First-principles data

| Formula | Symmetry | Case | Theory | Result | experiment |
|---|---|---|---|---|---|
| rhombohedral La2Pt | R-3m | - | GGA-PBEsol | lowest optical phonon at the zone centre (negative if imaginary) 89.80 cm⁻¹ | - |
| tetragonal mercury chromite (HgCr2O4) | I41/amd | - | GGA-PBEsol | largest spin moment on one atom 2.321 μB | HgCr2O4 (Fd-3m): ordered moment = 1.74 μB (for Cr, assuming a single magnetic phase, at a low temperature, by neutron diffraction, on a polycrystal) |
| tetragonal VCoGe | P42/mmc | - | HSE06 hybrid DFT | calculated band gap 0.5 eV | - |
| tetragonal Sr4ZnCdGe4O2S12 | P-4 | - | r2SCAN+rVV10 | calculated smallest direct gap 2.969 eV | - |
| orthorhombic ZnPb3Se2Te2 | Cmmm | - | MACE-MPA-0 (machine-learned potential) | formation energy -0.4 eV/atom | - |
| orthorhombic InBi3Se2Te4 | Imm2 | - | PET-OMat-S (machine-learned potential) | formation energy -0.1 eV/atom | - |
| hexagonal CaAl2P2 | P63/mmc | - | MACE-MPA-0 (machine-learned potential) | volume 21 Å³/atom | - |
| tetragonal Cu4Si | I4/m | [110] axis strained uniaxially by +1% | HSE12 | density of states within about 0.2 eV of the Fermi level 0.163 states/eV per atom | - |
| CsNa2As | R-3m | - | AM05 | volume 34 Å³/atom | - |
| monoclinic SnZrSe2Te2 | Cm | - | vdW-DF-cx | density of states within about 0.2 eV of the Fermi level 0.275 states/eV per atom | - |
| rhombohedral Sc3InSe3S3 | R3 | - | MACE-MPA-0 (machine-learned potential) | volume 23 Å³/atom | - |
| monoclinic C10H8N2S2 | P21/c | at a pressure of 4 GPa | HISS | calculated band gap 3.5 eV | - |